DFT (r2SCAN) gives trigonal K3NaSe2O8 (uniaxial strain ε = +3% along [1-100]) a V/N of 16.1 Å3/atom. In the lab, unstrained K3NaSe2O8 (P-3m1) shows a volume of 16.29 Å³/atom (diffraction). DFT-PBE gives CoPt2PdSi4 (Pm) (biaxially strained by -2% in the (100) plane) a V/N of 14.0 Å3/atom. DFT (r2SCAN) predicts that TaNbC2 (P-6m2) (+2.25% biaxial strain in the (10-10) plane, other dimensions held) (remark: doubtful: it includes the strain energy of another functional's geometry) has a strain energy E_s of 8.212 meV per atom. PET-OMat-S (machine-learned potential) gives VMnAg5 (Cm) (+2.25% shear strain between [010] and [001]) (remark: not the ground state) a strain energy E_s of 1.524 meV per atom and a shear stress of 1.258 GPa. PBE+D3(BJ) gives ScB5N6 (P-62m) a cell parameter a of 4.624 Å, a c-axis length of 6.115 Å, a density ρ of 2.684 g/cm³ and an average nearest-neighbor distance ⟨d_NN⟩ of 1.508 Å. SevenNet-0 (machine-learned potential) predicts that LuTiAl2O6 (P4/mmm) has an enthalpy of formation of -2.74 eV per atom. PBE+D3(BJ) gives HfZrF8 (P2) a calculated direct gap E_g,dir of 5.788 eV. DFT-PBE predicts that Dy2Ni12As7 (P-6) has a V/N of 13.8 Å3/atom. DFT (LDA) predicts that Fe3Se4 (C2/m) (spins alternating (010) planes) has a magnetic moment of 0.00 μB/atom. In the lab, Fe3Se4 (C2/m) shows a saturation moment per atom of 0.1671 μB (powder, experimental value quoted from Tewari 2020). MACE-MPA-0 (machine-learned potential) predicts that SnSi4C2Ge3 (Cm) (-1% biaxial strain in the (001) plane) has a V/N of 17.6 Å3/atom. DFT-PBEsol gives Co2NiSi6 (Immm) (uniaxial strain ε = +0.5% along [001]) a cell parameter a of 3.761 Å, a lattice constant b of 5.318 Å, a c-axis length of 11.35 Å, a density ρ of 5.047 g/cm³, an average nearest-neighbor distance ⟨d_NN⟩ of 2.300 Å and a minimum first-shell distance around Ni of 2.315 Å. rev-vdW-DF2 gives SnReS4 (P-6m2) an electronic DOS in a window of about ±0.2 eV centered on the Fermi energy of 0.384 states/eV per atom. DFT (LDA) predicts that AlGa2As3 (P3m1) has a calculated direct gap E_g,dir of 0.758 eV. RPBE gives gallium(III) selenide (Ga2Se3) (P6122) (pressure: 6 GPa) a harmonic mean of the directional hole effective masses of 0.562 m0. SCAN predicts that Ta2NbAl9 (C2/m) (remark: doubtful: it includes the strain energy of another functional's geometry) has an enthalpy of formation of -0.39 eV per atom. DFT-PBE gives Pt2PdNiGe4 (Pm) (pressure: 1.5 GPa) a V/N of 15.9 Å3/atom. PET-OMAD-S (machine-learned potential) gives Ag3Sn (Pm-3m) a bulk modulus of 109 GPa. DFT-PBEsol gives Li4NbO4 (I4/m) (-3% uniaxial strain along [100]) a V/N of 10.5 Å3/atom. DFT (r2SCAN) gives TiW (Pm-3m) a density ρ of 12.09 g/cm³, an average nearest-neighbor distance ⟨d_NN⟩ of 2.744 Å, a cell parameter a of 3.169 Å and a shortest W–X distance (X any atom) of 2.744 Å. GW (G0W0 from PBE) gives alpha-SnSe (Pnma) (+2.25% uniaxial strain along [010]) a calculated direct gap E_g,dir of 0.957 eV. Experiment gives unstrained SnSe (orthorhombic, Pnma) a smallest direct gap of 1.2 eV (300 K). LAK predicts that Al3BN4 (Pm) has a harmonic mean of the directional hole effective masses of 0.843 m0. DFT-PBEsol predicts that TiO2-II (Pbcn) (+1% uniaxial strain along [001], other dimensions held) has a strain energy E_s of 1.187 meV per atom and a σ (uniaxial, tension positive) of 3.699 GPa. DFT (r2SCAN) predicts that AgReO4 (I41/a) has a Voigt–Reuss–Hill shear modulus of 12.74 GPa, a VRH Young's modulus of 35.12 GPa, a C11 of 66.84 GPa, a C12 of 31.61 GPa and a C13 of 42.68 GPa. PET-OMat-S (machine-learned potential) gives Ni3In2 (R-3m) a V/N of 15.5 Å3/atom.